Relaxed structures from a DFT study of interstitial As in Si2CN4 (Aea2)

They can include metastable forms and reference structures, such as a clean host or a free molecule. Learned potentials proposed many of the starting structures, and made any amorphous part.

A periodic cell (AsC12N48Si24, atomic moments summing to 0.5 μB), relaxed in r2SCAN with forces of up to 0.23 eV/Å left:
85
Lattice="10.9346 0 0 5.4673 -6.963 -7.2743 5.4673 6.963 -7.2743" pbc="T T T"
C 16.352 0.062 -14.259
N 13.822 -1.228 -11.768
N 19.26 -1.199 -11.802
C 13.664 -0.035 -11.828
C 19.125 -0.001 -11.848
N 13.509 1.161 -11.82
N 18.971 1.196 -11.83
Si 7.73 -4.076 -9.666
Si 10.426 -2.768 -9.67
Si 15.888 -2.784 -9.669
Si 14.191 4.149 -9.652
Si 8.763 4.194 -9.674
Si 13.115 -4.154 -9.648
Si 11.476 2.839 -9.643
Si 16.936 2.893 -9.64
N 10.813 -1.146 -9.467
N 16.175 -1.127 -9.441
C 10.928 0.05 -9.431
C 16.363 0.067 -9.431
N 16.537 1.263 -9.369
N 11.035 1.247 -9.327
N 11.632 -3.715 -8.891
N 17.154 -3.691 -8.919
N 14.388 -3.236 -8.914
N 8.911 -3.079 -8.91
N 13.012 3.138 -8.913
N 7.527 3.257 -8.907
N 10.277 3.854 -8.917
N 15.736 3.912 -8.89
N 5.673 -5.86 -7.38
C 16.362 6.744 -7.353
Si 6.036 -4.176 -7.273
Si 11.46 -4.096 -7.227
Si 14.229 -2.85 -7.238
Si 8.72 -2.794 -7.223
Si 7.695 2.83 -7.246
Si 13.161 2.811 -7.234
Si 10.416 4.197 -7.237
Si 15.907 4.182 -7.167
N 8.095 1.198 -7.08
N 11.043 -5.707 -6.955
N 13.934 -1.202 -6.996
C 8.19 0.001 -7.007
C 13.699 -0.017 -7.009
N 13.463 1.165 -6.966
N 10.712 5.833 -6.95
N 8.281 -1.198 -6.878
N 5.343 5.757 -6.569
N 7.539 -3.837 -6.484
N 12.982 -3.769 -6.48
N 15.729 -3.276 -6.484
N 10.248 -3.12 -6.486
N 6.177 3.131 -6.485
N 11.661 3.263 -6.511
N 8.91 3.788 -6.481
N 14.379 3.765 -6.479
N 11.075 1.206 -4.868
Si 11.483 2.851 -4.859
Si 7.695 -4.171 -4.799
Si 13.147 -4.134 -4.803
Si 4.968 -2.855 -4.825
Si 10.406 -2.805 -4.811
C 10.909 0.019 -4.779
Si 5.999 2.793 -4.805
Si 8.736 4.122 -4.803
Si 14.209 4.148 -4.817
N 5.365 -1.227 -4.645
N 10.729 -1.158 -4.557
C 5.487 -0.028 -4.618
N 5.607 1.17 -4.541
N 6.178 -3.809 -4.052
N 11.639 -3.743 -4.051
N 3.446 -3.167 -4.066
N 7.528 3.13 -4.059
N 12.988 3.165 -4.073
N 4.786 3.78 -4.056
N 10.265 3.774 -4.062
N 8.91 -3.194 -4.049
N 8.149 -1.23 -2.205
N 3.001 -1.114 -2.189
C 7.981 -0.035 -2.156
C 2.887 0.086 -2.183
N 7.775 1.149 -2.052
N 2.779 1.29 -2.118
As 10.831 0.34 -1.894

A periodic cell (AsC12N48Si24, atomic moments summing to 0.6 μB), relaxed in r2SCAN with forces of up to 0.51 eV/Å left:
85
Lattice="10.9346 0 0 5.4673 -6.963 -7.2743 5.4673 6.963 -7.2743" pbc="T T T"
C 10.858 0.008 -14.336
N 13.01 1.057 -11.957
N 19.233 -1.23 -11.862
C 19.168 -0.027 -11.895
C 13.987 0.272 -11.881
N 19.065 1.175 -11.864
N 14.289 -1.034 -11.834
As 15.903 0.043 -11.797
N 17.062 3.045 -11.362
Si 7.668 -4.161 -9.692
Si 13.127 -4.113 -9.741
Si 10.379 -2.79 -9.717
Si 15.874 -2.84 -9.669
Si 11.435 2.836 -9.724
Si 16.922 2.759 -9.652
Si 8.699 4.14 -9.706
Si 14.182 4.123 -9.729
N 10.724 -1.166 -9.468
C 10.91 0.024 -9.497
C 16.369 -0.03 -9.454
N 11.089 1.212 -9.455
N 16.228 -1.237 -9.214
N 16.629 1.151 -9.174
N 17.086 -3.819 -8.95
N 11.625 -3.728 -8.982
N 8.872 -3.165 -8.951
N 12.944 3.201 -8.956
N 10.202 3.75 -8.964
N 15.695 3.772 -8.963
N 14.352 -3.213 -8.946
N 7.503 3.171 -8.94
N 11.119 -5.806 -7.293
Si 11.461 -4.154 -7.33
Si 5.959 -4.148 -7.275
Si 8.711 -2.827 -7.267
Si 14.163 -2.833 -7.28
Si 7.676 2.827 -7.262
Si 13.12 2.799 -7.292
Si 10.414 4.114 -7.308
Si 15.848 4.144 -7.288
C 11.019 6.92 -7.31
N 10.926 5.721 -7.222
N 5.501 -5.757 -7.064
C 13.615 -0.027 -7.068
N 13.511 1.174 -7.063
N 8.399 -1.184 -6.974
N 13.707 -1.229 -7.014
C 8.245 0.015 -7
N 8.111 1.216 -6.958
N 16.194 5.771 -7.013
N 7.477 -3.792 -6.535
N 12.958 -3.832 -6.53
N 10.225 -3.256 -6.527
N 15.683 -3.155 -6.529
N 11.6 3.128 -6.524
N 6.151 3.195 -6.535
N 8.888 3.849 -6.533
N 14.336 3.763 -6.534
Si 7.576 -4.202 -4.862
Si 13.134 -4.182 -4.851
Si 4.886 -2.761 -4.859
Si 6.007 2.873 -4.857
Si 14.171 4.113 -4.859
Si 8.789 4.208 -4.853
Si 10.386 -2.92 -4.844
Si 11.455 2.744 -4.844
N 10.772 -1.29 -4.567
N 5.187 -1.114 -4.628
C 10.93 -0.092 -4.611
C 5.461 0.059 -4.62
N 11.091 1.105 -4.596
N 5.736 1.233 -4.552
N 6.114 -3.689 -4.098
N 8.873 -3.313 -4.107
N 3.368 -3.15 -4.116
N 12.976 3.117 -4.107
N 7.504 3.336 -4.117
N 10.263 3.738 -4.077
N 4.756 3.793 -4.114
N 8.37 -1.188 -2.295
C 8.189 0.006 -2.333
N 8.006 1.199 -2.336
C 2.734 -0.007 -2.166
N 2.867 -1.204 -2.131
N 2.607 1.19 -2.131
